Simulation summary

PET-OMAD-S+D3(BJ) (machine-learned potential) gives Ti2CaBaO6 (Fm-3m, cubic) (remark: without LO-TO splitting) a top optical phonon of 824 cm-1.
DFT (PBE) predicts that Ag8YK (C2/m, monoclinic) ((001) biaxial strain, ε = -3%) has a longest distance from Y to its first shell of neighbours of 4.083 Å and a strain normal to the (001) plane of 6.389 %.
GW (G₀W₀@PBE) gives cubic ZrO2 (Fm-3m, cubic) a computed smallest direct gap of 5.113 eV. In the lab, ZrO2 (monoclinic, P21/c) shows a smallest direct gap of 5.3 eV (electron energy loss spectroscopy).
PET-OMat-S (machine-learned potential) gives CuIr (P-6m2, hexagonal) ((0001) biaxial strain, ε = +2.25%) a lowest optical phonon at the zone centre (negative if imaginary) of 90.62 cm⁻¹.
DFT (PBE) predicts that CdIn2GeO6 (P-6m2) (at 16 GPa) has a density of states within about 0.2 eV of the Fermi level of 0.085 states/eV per atom.
WC gives GeBiGaTe4 (I-4m2, tetragonal) a volume of 30.1 Å³/atom.
DFT (PBE) gives NaV2O5 (Pmmn) a largest spin moment on one atom of 0.538 μB.
PET-MAD-S 1.6 (machine-learned potential) predicts that SnInAu4 (C2, monoclinic) (remark: doubtful) has a volume of 21.0 Å³/atom.
DFT (PBEsol) predicts that AlN (Fm-3m) (remark: without LO-TO splitting) has a top optical phonon of 465 cm-1. In the lab, AlN (F-43m) shows a highest zone-centre phonon of 646 cm⁻¹ (film, infrared spectroscopic ellipsometry).
DFT-LDA predicts that Al2PAs (Pmn2_1, orthorhombic) (remark: doubtful) has a mean electron mass of 0.31 m_e.
DFT (PBEsol) gives fcc Fe (Fm-3m) (remark: not the ground state; doubtful) a shear modulus (Hill average) of 189.3 GPa, a Young's modulus (Hill average) of 474.7 GPa, an elastic constant C11 of 471.7 GPa, an elastic constant C12 of 245.6 GPa, an elastic constant C44 of 267.5 GPa and a Poisson's ratio (Hill average) of 0.254. When it is measured, the Young's modulus is 120 GPa (austenite (fcc), 1185 K, dynamic technique), the C11 is 154 GPa (γ (fcc), single crystal, 1428 K, adiabatic, approximate), the C12 is 122 GPa (γ (fcc), single crystal, 1428 K, adiabatic, approximate) and the C44 is 77 GPa (fcc, 1428 K). When Fe (Im-3m) is measured, the shear modulus is 81.4 GPa (polycrystal, 293 K, soft) and the Poisson's ratio is 0.3 (polycrystalline average).
DFT (PBE) predicts that Sc2YN3 (C2/m, monoclinic) has a shortest distance from Sc to its first shell of neighbours of 2.274 Å and a longest distance from Sc to its first shell of neighbours of 2.332 Å.
PET-OMat-S (machine-learned potential) predicts that Nb5Ta3N8 (P3m1, trigonal) has a volume of 11.0 Å³/atom.
DFT-LDA predicts that Cr2Fe2C (P4/mmm) (-2% uniaxial strain along [001]) (remark: doubtful: the average over energy may be far from the value at the Fermi level itself, and can even change the other way) has a density of states within about 0.2 eV of the Fermi level of 0.911 states/eV per atom.
MACE-MPA-0 (machine-learned potential) gives Ga2InScO6 (R3, rhombohedral) (remark: without LO-TO splitting) a top optical phonon of 613 cm-1.
MACE-MPA-0 (machine-learned potential) gives TaGaBa2O6 (P4/mmm, tetragonal) ((100) biaxial strain, ε = +2.4%) a lowest optical phonon at the zone centre (negative if imaginary) of -128.0 cm⁻¹.
DFT-LDA gives SiCO4 (Cmmm, orthorhombic) a hole mass (harmonic mean over directions) of 1.450 m_e.
PET-OMat-S (machine-learned potential) gives Ti3Hf2N5 (R-3m, rhombohedral) (uniaxial [0001] strain of +2.4%) an energy relative to the unstrained cell of 6.090 meV/atom and a uniaxial stress, positive in tension of 7.762 GPa.
RPBE+D3 gives Sn2S2SeTe (P3m1, trigonal) ((0001) biaxial strain, ε = -2%) a computed band gap of 0.00 eV.
PET-OMat-S (machine-learned potential) predicts that MnKSb (P4/nmm, tetragonal) has a shear modulus (Hill average) of 13.05 GPa, a Young's modulus (Hill average) of 33.05 GPa, a Poisson's ratio (Hill average) of 0.266, a longitudinal speed of sound in a polycrystal of 3.254 km/s, a transverse speed of sound in a polycrystal of 1.838 km/s and an elastic Debye temperature of 193.9 K.
DFT (PBE) predicts that AlGaSb2 (R3m, rhombohedral) has a computed band gap of 0.43 eV.
HSE06@PBE predicts that Al2BiLuO6 (P4/mmm, tetragonal) (at 10 GPa) has a computed smallest direct gap of 4.785 eV.
DFT-LDA predicts that Co6Fe5Ti (P2/m, monoclinic) has a largest spin moment on one atom of 2.580 μB.
DFT (PBEsol) predicts that WCuN2 (P6_3/mmc, hexagonal) (remark: doubtful) has a density of states within about 0.2 eV of the Fermi level of 0.624 states/eV per atom.